Calculated properties

- VPd3 (P63/mmc), +0.75% biaxial strain in the (0001) plane: PBEsol magnetic moment 0.27 Bohr magnetons per atom
- CsFeSb (P4/nmm): r2SCAN+rVV10 density of states N(E) averaged over approximately E<sub>F</sub> ± 0.2 eV 0.618 states/eV per atom, max. atomic spin moment m<sub>s</sub> 2.847 μ_B
- C<sub>2</sub>H<sub>6</sub>Cl<sub>5</sub>TaTe (#36), under 3 GPa pressure: RS-DDH computed VBM–CBM gap 3.24 eV
- Sn<sub>3</sub>CdS<sub>4</sub> (#221): r2SCAN V/N 23.4 Å³/atom
- Hf<sub>3</sub>Br<sub>2</sub>Cl<sub>4</sub> (#156), ε<sub>biax</sub> = -2.25% in the (0001) plane: HSE06+D3 computed VBM–CBM gap 0.97 eV
- aluminum monoselenide (#58): evGW@r2SCAN computed minimum direct band gap 3.007 eV, median photon energy of the optical transitions 6.270 eV
- RePtS<sub>2</sub>Se<sub>2</sub> (#6): LDA (remark: doubtful: it includes the strain energy of another functional's geometry) E<sub>f</sub> -0.27 eV per atom
- Ca<sub>2</sub>CrSbO<sub>6</sub> (#12), ↑↑↓: WC magnetic moment 0.10 Bohr magnetons per atom; vs observed: Ca2CrSbO6 (P21/c): saturation moment per atom 0.236 μB (powder, 5 K, magnetometry)
- SrPd<sub>2</sub>In (#51): WC (remark: doubtful: it includes the strain energy of another functional's geometry) relative total energy (P63/mmc phase taken as zero) 10.31 meV per atom
- MoNbRu<sub>4</sub>Co<sub>2</sub> (#25): SevenNet-0 (machine-learned potential) E<sub>f</sub> -0.04 eV per atom
- GeBiSbTe₄, two-dimensional structure, +2.4% biaxial strain in its plane: SCAN (remark: doubtful) IP 5.46 eV
- Ag<sub>2</sub>CdSnS<sub>4</sub> (#40): PBEsol V/N 23.8 Å³/atom
- MgY2S3 (P-3m1): r2SCAN V/N 20.1 Å³/atom
- RbAgBr<sub>3</sub> (#87): HSE06 density of states N(E) averaged over approximately E<sub>F</sub> ± 0.2 eV 0.186 states/eV per atom
- SrSn3Ti4O12 (Amm2), -1.5% uniaxial strain along [010], other dimensions held: r2SCAN ⟨d<sub>NN</sub>⟩ 1.954 Å, minimum first-shell distance around Sn 2.259 Å, maximum distance from Sn to its first-shell neighbors 2.364 Å
- Ba<sub>3</sub>HfTiMnO<sub>9</sub> (#156): PBEsol hole effective mass (harmonic mean over directions) 2.409 m_e, max. atomic spin moment m<sub>s</sub> 2.633 μ_B